Simulation summary

Formula  Space group  Case  Theory  Remark  Result  measured
Sc2HfIr2  P-3m1  +1.5% uniaxial strain along [11-20]  HSE06  -  lowest optical-branch frequency at the BZ center (negative for an imaginary mode) 122.5 1/cm  -
MgPb2I6  C2/m  uniaxial [010] strain of -1.5%  optB88-vdW  -  total energy per atom referenced to zero strain 0.754 meV per atom; uniaxial stress (tension positive) -0.376 GPa  -
Ca2NiPd  Fm-3m  using the Ca2PtPd cell parameters  r2SCAN  -  lowest optical-branch frequency at the BZ center (negative for an imaginary mode) 77.88 1/cm  -
Pb2ZrTiO6  Pm  -  LDA  doubtful: it includes the strain energy of another functional's geometry  alloy formation enthalpy from the P21/m parent compounds PbTiO3 and PbZrO3 58.45 meV per atom  -
Sc2NbVO7  Cm  -  r2SCAN  -  maximum local spin moment 1.460 μ_B  -
2H-WS2  P63/mmc  uniaxial [1-100] strain of +2%  r2SCAN+D3(BJ)  -  lattice constant a 3.213 Å; unit-cell parameter c 12.36 Å; theoretical density 7.544 g/cm^3; average nearest-neighbor distance 2.405 Å; distance from sulfur to the closest atom in its first coordination shell 2.405 Å; largest S–ligand distance in the first coordination shell 2.422 Å  unstrained WS2 (C7, P63/mmc): density 7.5 g/cm³; unstrained WS2 (tungstenite, P63/mmc): a = 3.18 Å
Zn2Sn2Se3Te  Cm  -  PBEsol  -  highest zone-center phonon frequency of the computed cell 209.2 1/cm  -
Pb3Sn2S3Se2  R3m  -  revPBE0+SOC  -  theoretical Eg (direct) 1.308 eV  -
Ta3Pb  Cmcm  -  HSE06  -  lowest optical-branch frequency at the BZ center (negative for an imaginary mode) 41.20 1/cm  -
PbHOBr  P63mc  -  HSE06  -  volume 20.5 Å3/atom  -
CsSnCO3F  P-6m2  -  r2SCAN  without LO-TO splitting  highest optical phonon frequency at Γ 1427 1/cm  -
SrC2N2Se2  C2/c  using the CaC2N2Se2 cell parameters  GW (G0W0@r2SCAN)  -  theoretical band gap 5.37 eV  -
K2MgSiS4  I-42m  -  MACE-MPA-0 (machine-learned potential)  -  compression modulus 26 GPa  -
cristobalite-type AlPO4  I-4  uniaxial [100] strain of +2.25%  GAM  -  volume 16.1 Å3/atom  unstrained AlPO4 (P3121): volume 12.89 Å³/atom (diffraction)
Ru2GeSi  Fm-3m  -  r2SCAN  -  volume 13.0 Å3/atom  -
Cr2Mn  Cmcm  -0.8% equibiaxial strain in (010)  CHGNet 0.3.0 (machine-learned potential)  without LO-TO splitting  highest optical phonon frequency at Γ 226 1/cm  -